BaAu3Si (P4/nmm): calculated and measured properties

Lattice constant c
- calculated, DFT-r2SCAN: 5.24 Å
- expt.: 5.305 Å (single crystal, single-crystal X-ray diffraction)

Lattice constant a
- calculated, DFT-r2SCAN: 6.595 Å
- expt.: 6.488 Å (single crystal, single-crystal X-ray diffraction)